DFT-PBEsol gives Co$_8$NiAg (P3m1, #156) (ε$_{biax}$ = +2% in the (11$\bar{2}$0) plane) a calculated band gap of 0.00 eV.
rVV10 gives W5Se6Te4 (P-3m1) a calculated band gap of 0.00 eV.
HSE06+D3(BJ) gives HfZrPtS$_3$Se$_3$ (Cm, #8) a calculated band gap of 1.34 eV.
evGW0@PBEsol gives Mg3SnSi2O8 (C2/m) (+1% biaxial strain in the (100) plane) a calculated band gap of 4.02 eV.
DFT-PBEsol predicts that ordered In$_{0.4}$Ga$_{0.6}$N (R3m, #160) (uniaxial strain ε = +1% along [11$\bar{2}$0]) has a calculated band gap of 0.15 eV. When In0.4Ga0.6N (alloy, P63mc) is measured, the band gap is 2.05 eV (film, optical transmission).
r2SCAN0 gives CAuClSe (Cmcm, #63) (ε$_{biax}$ = -1% in the (010) plane) a calculated band gap of 3.81 eV.
HSE06+D3 predicts that Cl (Pbca, #61) (under 4 GPa pressure) has a calculated band gap of 3.59 eV.
AM05 gives MnCoB$_2$ (Pmc2$_1$, #26) a calculated band gap of 0.00 eV.
HISS gives TaRuCoGa (F$\bar{4}$3m, #216) a calculated band gap of 0.00 eV.
HISS predicts that Zn$_2$GaGe (Pmma, #51) has a calculated band gap of 0.00 eV.
rev-vdW-DF2 predicts that Sb$_4$O$_3$ (R$\bar{3}$m, #166) has a calculated band gap of 0.00 eV.
DFT-HSE06 predicts that Ti$_3$In (P4/mmm, #123) has a calculated band gap of 0.00 eV.
evGW0@PBEsol gives PF$_3$ (Ama2, #40) a calculated band gap of 10.40 eV.
PBEsol+DMFT gives Ti$_4$MoSe$_8$ (C2/m, #12) a calculated band gap of 0.00 eV.
DD-RSH-CAM predicts that K2NiF4-type Ba$_2$ZrO$_4$ (+1.5% [001]/[100] shear strain) has a calculated band gap of 5.84 eV.
DFT-HSE06 gives SnReS2Se2 (C2/m) a calculated band gap of 0.00 eV.